Computed values

r2SCAN+rVV10 run on La2W2O9 in P-1 finished: volume = 13 Å³ per atom; vs observed: volume 13.37 Å³/atom (293 K, diffraction)
r2SCAN run on NaTaWN4 in Pm finished: calculated least direct gap = 1.56 eV
HSE06 run on CdCo2S3 in Cc finished: calculated least direct gap = 2.86 eV
r2SCAN+DMFT at 600 K with a fixed double counting, paramagnetic run on Hf2Mn4CuGa2C3 in Cmcm, double counting: fixed, bands: r2scan, kelvin: 600 finished: paramagnet's gap by DMFT = 0.0 eV, paramagnet's largest lasting local moment along one axis by DMFT = 0.60 μB, largest instantaneous local moment along one axis by DMFT = 2.02 μB
r2SCAN run on Ni4PtCu in Amm2, (115) surface plane finished: surface energy = 2.1 J/m²
HSE06 run on AsTeCl in Pnma finished: calculated least direct gap = 1.10 eV
r2SCAN run on SrAcFe3O7 in P21 finished: bulk modulus = 94 GPa
r2SCAN+U run on distorted inverse spinel lithium copper vanadate finished: density = 4.34 g/cm³, energy above competing phases = 5 meV/atom
r2SCAN+DMFT at 600 K with a fixed double counting, paramagnetic run on LaFe5P3 in Pnma finished: paramagnet's gap by DMFT = 0.0 eV, largest instantaneous local moment along one axis by DMFT = 2.13 μB, paramagnet's largest lasting local moment along one axis by DMFT = 1.22 μB
r2SCAN+rVV10 run on MgSc2Te4 in Fd-3m finished: formation energy = -1.3 eV per atom
r2SCAN run on rock-salt zirconium monocarbide in Fm-3m finished: shear modulus = 171.7 GPa, Young's modulus = 413 GPa; vs observed: shear modulus 162 GPa, Young's modulus 402 GPa (nanoindentation)
r2SCAN run on HfZn2 in P6/mmm finished: calculated band gap = 0.0 eV; vs observed: HfZn2 (cubic Laves, MgCu2 type, Fd-3m): band gap 0 eV (a metal, no gap)
HSE06 run on VSi19CN29H10 in P1 finished: calculated band gap = 1.7 eV
r2SCAN run on TaNb3Be4B4 in P42cm, (101) surface finished: surface energy = 3.4 J/m²
r2SCAN run on Sr2Fe2Rh3B4 in Fmmm finished: formation energy = -0.3 eV per atom
r2SCAN+rVV10 run on Mn7Ge3 in Cmcm finished: calculated band gap = 0.0 eV